Computed values

Crystal  Space group  System  Functional  Remark  Result  experimental value
Li$_{9}$Sb$_{2}$As  No. 63  -  AM05  -  E$_{form}$ -0.62 eV atom⁻¹  -
InSn$_{3}$  No. 139  -  r²SCAN  doubtful  enthalpy of mixing ΔH$_{mix}$ with respect to pure I4/mmm indium and I4/mmm tin 0.836 meV atom⁻¹  -
GaBP2  P3m1  (11-20) surface, 7.0 Å film  HSE06@PBE  -  theoretical bandgap 1.63 eV  -
pyrite PdSe$_{2}$ (110)  -  film 9.0 angstroms in thickness  GGA-PBE  -  workfunction 4.85 eV  PdSe2 (puckered pentagonal layered, Pbca): work function 4.88 eV (film, 20 layers, Kelvin probe force microscopy)
ZnSnO$_{3}$ (100)  No. 12  film 12.6 angstroms in thickness  GGA-PBE  -  specific surface energy 0.59 J m-2  -
CsLiTeO$_{4}$ (100)  No. 82  film 15.1 angstroms in thickness  PBE+D3(BJ)  -  theoretical minimum direct band gap 2.625 eV  -
MgCdSSe (11$\bar{2}$0)  No. 156  film 16.7 angstroms in thickness  WC  -  EA 4.23 eV  -
LaIrP  I41md  (110) surface, 4.4 Å film  GGA-PBEsol  -  DOS within ~0.2 eV of E$_{F}$ 0.571 states/eV per atom  -
FePt2Ni  Pmmm  -  GGA-PBEsol  -  unit-cell edge length a 2.680 angstrom; b lattice parameter 3.632 angstrom; cell length c 5.388 angstrom; mass density 15.98 g/cc; average nearest-neighbor distance ⟨d$_{NN}$⟩ 2.626 angstrom; shortest interatomic distance 2.623 angstrom  FePt2Ni (ferronickelplatinum, P4/mmm): density 15.39 g/cm³
AlSe  No. 12  two-dimensional crystal, 4-layer  DFT-LDA  -  ionization potential 5.06 eV  -
In$_{2}$SeS  No. 160  two-dimensional crystal, 1-layer slab  PBE+D3(BJ)  -  cleavage energy E$_{cl}$ 0.30 J m-2  -
rock-salt TiN  Fm-3m  (001) surface, 12.6 Å film  vdW-DF  doubtful: it includes the strain energy of another functional's geometry  specific surface energy 1.24 J m-2  -
Fe$_{3}$Ru  No. 44  -  GGA-PBEsol  -  Fe–neighbour distance averaged over the 12 closest atoms 2.480 angstrom  -
HfZrO$_{4}$ (010)  No. 11  film 5.4 angstroms in thickness  GGA-PBE  -  average nearest-neighbor distance ⟨d$_{NN}$⟩ 2.026 angstrom; slab thickness between the outermost nuclei 4.866 angstrom; shortest interatomic distance 1.989 angstrom  -
Sn$_{2}$S$_{3}$Se  No. 12  two-dimensional crystal, 2-layer  HSE06@PBE  -  theoretical minimum direct band gap 1.710 eV  -
CoNiSi$_{2}$  No. 26  -  MACE-MPA-0 (machine-learned potential)  -  cell volume per atom 11.9 Å³ per atom  -